Task: estimate the rSCAN result for rock-salt YN in Fm-3m.
Answer: calculated band gap 0.56 eV
In the lab, it shows a band gap of 1.5 eV.

Task: estimate the evGW0@r2SCAN result for ZnHgSSe in No. 156.
Answer: calculated band gap 1.20 eV

Task: estimate the HSE06@PBE result for a 2D sheet of As4S3Te3.
Answer: calculated band gap 1.25 eV

Task: estimate the TM result for Hg3ZnS2Se2 in Cmm2.
Answer: calculated band gap 0.00 eV

Task: estimate the LDA result for MoIrCo6 in P4/mmm.
Answer: calculated band gap 0.00 eV

Task: estimate the HSE06 result for MnGa2Se4 in I-4 (+0.5% uniaxial strain along [001]).
Answer: calculated band gap 2.50 eV
In the lab, unstrained MnGa2Se4 (defective chalcopyrite, I-4) shows a band gap of 2.67 eV (single crystal, 0 K, temperature-dependent optical absorption).

Task: estimate the QSGW result for cinnabar (HgS) in P3221 (+1.5% shear strain between [1-100] and [11-20]).
Answer: calculated band gap 3.05 eV
When unstrained HgS (α (cinnabar, hexagonal), P3121) is measured, the band gap is 2.0 eV.

Q: What does TPSSh give for Ba5As2OSe in No. 123?
A: The calculated band gap is 1.16 eV.

Q: What does HSE06 give for MgV2O5 in Cmcm (+2.25% shear strain between [001] and [100])?
A: The calculated band gap is 3.47 eV.

Q: What does r2SCAN give for Hf3TiAu6 in No. 38?
A: The calculated band gap is 0.00 eV.

Task: estimate the PBEsol result for Mo6Co7 in No. 166 (P = 1.5 GPa).
Answer: calculated band gap 0.00 eV

Task: estimate the HSE06 result for Hf5As4 in I4/m.
Answer: calculated band gap 0.00 eV

Task: estimate the DSH+SOC result for rocksaline MgWN2.
Answer: calculated band gap 1.67 eV

Q: What does HSE06 give for cesium lead bromide in No. 127?
A: The calculated band gap is 2.52 eV.

Task: estimate the r2SCAN+SOC result for BaAg2AlTe4 in No. 121.
Answer: calculated band gap 0.00 eV

Task: estimate the r2SCAN result for Mg3Zn3S4Se2 in No. 156 (uniaxially strained by -2% along [1-100]).
Answer: calculated band gap 2.51 eV

Task: estimate the r2SCAN+D3(BJ) result for C12H6N2O2S in No. 14 (P = 4 GPa).
Answer: calculated band gap 1.78 eV

Task: estimate the r2SCAN result for neptunium in No. 129 (biaxial ε_∥ = +1%, (001) plane).
Answer: calculated band gap 0.00 eV
When unstrained Np (β, P4/nmm) is measured, the band gap is 0 eV (metallic, no gap).

Q: What does PBEsol give for Hf3NiO in No. 63 (cell parameters taken from Hf3NiN)?
A: The calculated band gap is 0.00 eV.

Task: estimate the HSE06+D3 result for orthorhombic antimony trisulfide (strained +2.25% in shear between [001] and [010]).
Answer: calculated band gap 1.86 eV
When unstrained Sb2S3 (Pnma) is measured, the band gap is 1.7 eV (0 K).

Q: What does PBEsol give for L12 VPd3?
A: The calculated band gap is 0.00 eV.

Q: What does r2SCAN give for Fe2CoPd3Ni2 in R3m (at 1.5 GPa)?
A: The calculated band gap is 0.00 eV.

Q: What does vdW-DF-C09 give for Mg2Ga2Sn3 in No. 2?
A: The calculated band gap is 0.00 eV.

Q: What does PBEsol give for PdGe3P4 in No. 121?
A: The calculated band gap is 0.00 eV.

Task: estimate the HSE06 result for Cs2ScAgF6 in No. 225.
Answer: calculated band gap 5.68 eV

Q: What does LDA give for LaTlInBiSe4 in No. 10 (remark: doubtful: the gap is so narrow that the bands may be crossed or inverted)?
A: The calculated band gap is 0.12 eV.

Q: What does mTASK give for Ce2PdIn8 in No. 123 (uniaxially strained by +3% along [100])?
A: The calculated band gap is 0.00 eV.
In the lab, unstrained Ce2PdIn8 (P4/mmm) shows a band gap of 0 eV (a metal, no gap).

Task: estimate the r2SCAN+D3(BJ) result for In3Se2S in No. 156 (P = 3 GPa).
Answer: calculated band gap 1.01 eV

Q: What does HSE06+D3(BJ) give for Zr3Se5Te in No. 146 (biaxial ε_∥ = -4.5%, (0001) plane)?
A: The calculated band gap is 0.00 eV.

Task: estimate the HSE06 result for Ag3Cd2SbO6 in No. 12.
Answer: calculated band gap 1.51 eV

Q: What does LDA give for SnC2N2S2 in No. 2?
A: The calculated band gap is 2.22 eV.
When SnC2N2S2 (P-1) is measured, the optical gap is 3.37 eV (powder, diffuse reflectance).

Q: What does SCAN give for body-centered cubic aluminum (P = 2.5 GPa)?
A: The calculated band gap is 0.00 eV.
Measurements on Al (Fm-3m) at ambient pressure find a band gap of 0 eV (a metal, no gap).